Computed values

NbLaMg2O6 (space group C2/m) by GGA-PBE → ΔHf -2.8 eV per atom
ordered ZnS0.8Se0.2 (space group I-4m2), (001)-plane biaxial strain: -2.4% by optB88-vdW → volume 21 Å³/atom
AlBiS3 (space group R3c) by PET-OMAD-S (machine-learned potential) → ΔHf -0.7 eV per atom
WMo3S6Se2 (space group Cm), at 3 GPa by r2SCAN+D3(BJ) → volume 18 Å³/atom
ordered W0.5Mo0.5O3 (space group Cmcm), Cmcm chemical order, 67% hetero-pairs by SCAN (remark: doubtful: it includes the strain energy of another functional's geometry) → energy per atom referenced to the Pmm2 atomic arrangement 1.462 meV/atom
AgCrSeTe (space group R3m), at 4 GPa by DFT-LDA → density of states N(E) averaged over approximately EF ± 0.2 eV 0.451 states/eV per atom, avg. Fermi velocity vF 3.045 10⁵ m/s, spin polarisation near the Fermi level 46.49 %, largest on-site spin moment 2.643 μ_B
ordered Hf0.5Zr0.5N (space group Fdd2) by GGA-PBEsol → volume 12 Å³/atom
InBAl2As4 (space group Pm) by DFT-LDA (remark: doubtful) → average electron effective mass 0.25 m_0
Ti4CN3 (space group C2/m) by r2SCAN meta-GGA → volume 10 Å³/atom
Ta2PdS2Se4 (space group C2/m), (010) plane strained biaxially by +2%, remaining dimensions unchanged by PBE+D3(BJ) → theoretical Eg 0.0 eV
monoclinic ZrO2 (space group P21/c) by GGA-PBE → lowest zone-centre optic mode frequency (negative when imaginary) 100.5 cm^-1
Cs2Fe5Sb4 (space group Cmcm) by GGA-PBE → unit cell dimension a 12.22 Å, lattice constant b 6.699 Å, lattice parameter c 13.12 Å
m-HfO2, (001) plane strained biaxially by +2.4%, remaining dimensions unchanged by r2SCAN meta-GGA → hole effective mass mh* harmonically averaged over directions 2.322 m_0, average in-plane normal stress (+ tensile, − compressive) 12.45 GPa
Cr4LuSi8 (space group I4/mmm) by GGA-PBE → unit cell dimension a 8.357 Å, lattice parameter c 4.921 Å
MgZnO2 (space group P3m1), at 10 GPa by HSE06@PBE → theoretical lowest direct bandgap 3.447 eV [measured: MgZnO2 (alloy, P63mc): band gap = 4.5 eV (film)]
Al3AsSb2 (space group I-4m2) by PET-OMAD-S (machine-learned potential) (remark: without LO-TO splitting) → highest phonon wavenumber at q = 0 (without LO–TO splitting) 343 cm^-1
ε-SnAg3 (space group Pmmn), +1.6% [001] uniaxial strain, lateral dimensions fixed by r2SCAN+rVV10 → density of states N(E) averaged over approximately EF ± 0.2 eV 0.290 states/eV per atom
rutile-type SiO2 by SevenNet-0 (machine-learned potential) → Hill-averaged shear modulus GH 207.6 GPa, modulus of elasticity (Hill average) 509.2 GPa, single-crystal elastic constant C11 443.6 GPa, single-crystal elastic constant C12 219.1 GPa, single-crystal elastic constant C13 201.6 GPa, single-crystal elastic constant C33 707.3 GPa [measured: shear modulus = 217 GPa (stishovite), Young's modulus = 536.16 GPa (stishovite, 298 K, isotropic aggregate average from single-crystal elastic constants), C11 = 453 GPa (stishovite (rutile structure), 298 K), C12 = 211 GPa (stishovite (rutile structure), 298 K), C13 = 203 GPa (stishovite (rutile structure), 298 K), C33 = 776 GPa (stishovite (rutile structure), 298 K)]
InSe (space group P63/mmc) by PET-MAD-S 1.6 (machine-learned potential) → volume 26 Å³/atom
CuCa2Ge (space group Amm2) by GGA-PBEsol → density of states N(E) averaged over approximately EF ± 0.2 eV 0.569 states/eV per atom, avg. Fermi velocity vF 3.713 10⁵ m/s
tetragonal BiOCl (space group P4/nmm), P = 6 GPa by GW (G₀W₀@PBE) → theoretical Eg 3.6 eV [measured: BiOCl (P4/nmm): band gap = 3.21 eV (undoped)]
Ni3CoSi8 (space group Pmmm) by GGA-PBEsol → unit cell dimension a 3.794 Å, lattice constant b 5.341 Å, lattice parameter c 7.583 Å, mass per unit volume 4.969 g/cm3, average nearest-neighbour interatomic distance 2.304 Å, min. Co–1NN distance 2.293 Å
ordered AlP0.5As0.5 (space group P3m1) by DFT-LDA → average electron effective mass 0.32 m_0
ordered NiGe0.25Si0.75 (space group R3), (0001)-plane biaxial strain: +0.5% by MACE-MPA-0 (machine-learned potential) → energy relative to the unstrained structure 0.413 meV/atom, average in-plane normal stress (+ tensile, − compressive) 1.129 GPa